First-principles data

tetragonal Sc2AgGa2 (P4/mbm, No. 127) by HSE06 -> mean density of states in a window of roughly ±0.2 eV centred on EF 0.484 states/eV per atom, Hill-averaged shear modulus GH 57.93 GPa, VRH Young's modulus 141.9 GPa, elastic stiffness c11 156.4 GPa, elastic stiffness c12 42.84 GPa, elastic stiffness c13 62.08 GPa
BaMn2Ge2 (I4/mmm) by r²SCAN -> mean density of states in a window of roughly ±0.2 eV centred on EF 0.662 states/eV per atom, spin polarisation of the electronic states near the Fermi level 4.57 %, maximum atom-resolved spin moment 3.083 Bohr magnetons [lab value: ordered moment = 3.6 μB (for Mn, 2 K, neutron diffraction)]
tetragonal Ba2OsP2 (I4/mmm, No. 139) by PBEsol -> mean density of states in a window of roughly ±0.2 eV centred on EF 0.483 states/eV per atom, spin polarisation of the electronic states near the Fermi level -34.10 %, maximum atom-resolved spin moment 0.267 Bohr magnetons
Ni2Se (Cmcm), -1% uniaxial strain along [001] by r²SCAN -> mean density of states in a window of roughly ±0.2 eV centred on EF 1.037 states/eV per atom
hexagonal ZrPtAl (P-62m, No. 189), -1% strain applied along the [1-100] axis by MS-B86bl (remark: doubtful: the average over energy may be far from the value at the Fermi level itself, and can even change the other way) -> mean density of states in a window of roughly ±0.2 eV centred on EF 0.677 states/eV per atom
TaCoNi2 (Amm2), +1.5% biaxial strain in the (001) plane by LDA (VWN) -> mean density of states in a window of roughly ±0.2 eV centred on EF 0.431 states/eV per atom
ScRhInAl4 (P4/mmm) by LDA -> mean density of states in a window of roughly ±0.2 eV centred on EF 0.285 states/eV per atom
monoclinic Sr2Mo2CP2 (C2/m, No. 12), (100) in-plane biaxial strain of +2% by MGGAC -> mean density of states in a window of roughly ±0.2 eV centred on EF 0.681 states/eV per atom